DFT results

With r²SCAN, we obtain for TiP4 (C2/c) a V/N of 17.3 Å^3/atom. With r²SCAN, we obtain for Ba$_3$GaIr$_2$ (P$\bar{3}$1m) a V/N of 31.2 Å^3/atom. With r²SCAN+rVV10, we obtain for Th2Co2Tl (Pmmn) a V/N of 21.2 Å^3/atom. With r²SCAN, we obtain for GdPt (Pnma) a V/N of 22.6 Å^3/atom. Experiment gives it a volume of 22.25 Å³/atom (diffraction). Calculations on Cs$_9$I$_3$Sb$_2$ (P$\bar{3}$m1) with r²SCAN+rVV10 yield a V/N of 69.5 Å^3/atom. Calculations on Ga$_3$LuRu (Pm$\bar{3}$m) with r²SCAN yield a V/N of 16.8 Å^3/atom. Calculations on MgSeO$_4$ (magnesium selenate) (I4$_1$/a) with r²SCAN yield a V/N of 10.7 Å^3/atom. With r²SCAN, we obtain for MgO$_4$SnZn (Imma) a V/N of 11.5 Å^3/atom. With r²SCAN, we obtain for IrMoPd (P$\bar{3}$m1) a V/N of 14.8 Å^3/atom. Calculations on TlBi(PO4)2 (C2/m) with r²SCAN+rVV10 yield a V/N of 13.4 Å^3/atom. Calculations on C$_2$RhTh (Amm2) with GGA-PBEsol yield a V/N of 14.1 Å^3/atom. With r²SCAN, we obtain for BaH$_5$KNa$_2$ (C2) a V/N of 18.3 Å^3/atom. Calculations on NpSb$_2$ (neptunium diantimonide) (Cmce) with r²SCAN yield a V/N of 28.8 Å^3/atom. Calculations on Cu$_4$Er$_2$P$_5$ (I4/mmm) with r²SCAN yield a V/N of 15.7 Å^3/atom. With r²SCAN, we obtain for CuLaO$_2$ (P6$_3$/mmc) a V/N of 18.1 Å^3/atom. Experiment gives CuLaO2 (R-3m) a volume of 18.10 Å³/atom (diffraction). Calculations on MgPtSr (Pnma) with r²SCAN yield a V/N of 23.9 Å^3/atom.